Simulation summary

formula	space group	case	theory	remark	result	experiment
Cs2HfCl6	Fm-3m	+3% biaxial strain in the (110) plane	DFT-PBEsol	-	strain energy 2.880 meV/atom; ⟨σ∥⟩ (tension positive) 0.566 GPa	-
Na2HfMoO6	R3, rhombohedral	-	DFT-PBE	-	cell volume per atom 12 Å3/atom	-
CuWO4	P-1	-1% uniaxial strain along [010]	DFT-PBE	-	cell volume per atom 12 Å3/atom	unstrained CuWO4 (P-1): volume 11.02 Å³/atom (diffraction)
hexagonal tungsten mononitride	P-6m2, hexagonal	-	DFT-PBE	without LO-TO splitting	maximum zone-center phonon frequency (no LO-TO splitting) 458 cm-1	-
hcp iridium	P6_3/mmc, hexagonal	-	DFT-PBEsol	-	length of lattice vector a 2.722 Å; c 4.412 Å; density ρ 22.55 g/cm3; average nearest-neighbor distance ⟨dNN⟩ 2.708 Å	Ir (cubic, Fm-3m): density 22.5 g/cm³
ordered Al0.5Ga0.5BAs2	P-42m, tetragonal	-	DFT-PBEsol	-	cell volume per atom 18 Å3/atom	-
CrPtSe2	P-3m1, trigonal	-	DFT-PBE	-	cell volume per atom 18 Å3/atom	-
gallium(II) sulfide	-	2D form	RPBE	without LO-TO splitting	maximum zone-center phonon frequency (no LO-TO splitting) 347 cm-1	-
Ge2Sb2SeTe4	Cm	-	MACE-MPA-0 (machine-learned potential)	-	wavenumber of the lowest-lying optical phonon at the Brillouin zone centre (negative if imaginary) -112.2 cm-1	-
HfZrSeS3O2	-	2D form, ε_biax = -2% in plane	DFT-PBE	-	computed Eg (direct) 1.153 eV	-
AlPb	R-3m, rhombohedral	-	EAM (force field)	-	cell volume per atom 25 Å3/atom	-
Cd6S3Se2Te	Cm, monoclinic	uniaxial strain ε = -1.5% along [001]	DFT-PBEsol	doubtful: the differences between the cells may be largely numerical noise or rounding	electron effective mass 0.08 m₀	-
Cr3S4-type triiron tetraselenide	-	ferromagnetic (010) planes stacked antiferromagnetically	hybrid DFT (HSE06)	-	computed energy band gap 0.0 eV	Fe3Se4 (C2/m): band gap 0 eV (metallic, no gap)
Ag3Cu3Sn2	Pmm2, orthorhombic	-	DFT-PBEsol	-	near-Fermi-level density of states (DOS, window half-width ≈ 0.2 eV) 0.263 states/eV per atom	-
Nb2AsP	Imm2	-	DFT-PBE	-	length of lattice vector a 3.401 Å; b 10.27 Å; c 11.59 Å; density ρ 7.179 g/cm3; average nearest-neighbor distance ⟨dNN⟩ 2.573 Å; minimum distance from As to its nearest neighbors 2.574 Å	-
PbSnSSe	R3m, rhombohedral	pressure: 2 GPa	DFT-PBEsol	-	cell volume per atom 25 Å3/atom	-